First-principles data

## BiSb3Se3Te3 (P1)
HSE06@PBE results
remark: doubtful: the step to a band edge, which was taken from another method's bands, may not hold here
computed E_LUMO − E_HOMO: 0.042 eV

## monoclinic K2SeS2 (Cc), P-on-Se substitution (P_Se), 1 in 6
DFT (LDA) results
computed E_LUMO − E_HOMO: 0.364 eV

## orthorhombic ordered Ta0.25Nb0.75N (Pmm2), neutral Ta on the Nb site (Ta_Nb) (site 1 of 3), 32-atom cell
revPBE results
computed E_LUMO − E_HOMO: 0.000 eV

## rhombohedral ordered PbS0.5Se0.5 (R-3m), under +1.5% of biaxial strain in the (0001) plane ({111} on the underlying cubic axes)
DFT-PBE results
computed E_LUMO − E_HOMO: 0.096 eV
computed widest gap in the density of states around EF: 0.417 eV
experimental value: unstrained PbS0.5Se0.5 (alloy, Fm-3m): band gap = 0.33 eV (300 K)

## trigonal SnSi2 (P3m1), neutral Si vacancy defect (Vac_Si) (next to 1 Si and 3 Sn), 24-atom cell
optB88-vdW results
computed E_LUMO − E_HOMO: 0.000 eV

## trigonal Ga2AlAsSb2 (P3m1), Ge-on-Sb substitution (Ge_Sb) (next to 3 Al and 1 Ga), 1 in 8
optB88-vdW results
computed E_LUMO − E_HOMO: 0.000 eV

## Sb2Te3 (R-3m), Pb substituting for Sb, under -1% of biaxial strain in the (0001) plane, 1 in 14
PBE+D3(BJ) results
computed E_LUMO − E_HOMO: 0.000 eV

## trigonal ordered W0.5Mo0.5SSe (P3m1), neutral S on the Mo site (S_Mo), 24-atom cell
optB86b-vdW results
remark: doubtful: the moment doesn't fit the electron count, so bands are partly filled on this k-mesh
computed E_LUMO − E_HOMO: 0.000 eV

## YPtBi (F-43m), neutral Bi interstitial, 24-atom cell
DFT-PBEsol results
computed E_LUMO − E_HOMO: 0.000 eV

## β-gallium monosulfide, neutral Ga on the S site (Ga_S), 32-atom cell
PBE+D3 results
remark: doubtful: the moment doesn't fit the electron count, so bands are partly filled on this k-mesh
computed E_LUMO − E_HOMO: 0.000 eV

## open-framework elemental silicon (Si24), neutral vacancy (Vac_Si) (site 3 of 3), 36-atom cell
GFN1-xTB (tight binding) results
computed E_LUMO − E_HOMO: 0.000 eV

## trigonal ordered GaP0.5As0.25Sb0.25 (P3m1), Se-on-Sb substitution (Se_Sb), 1 in 4
DFT-PBE results
computed E_LUMO − E_HOMO: 0.000 eV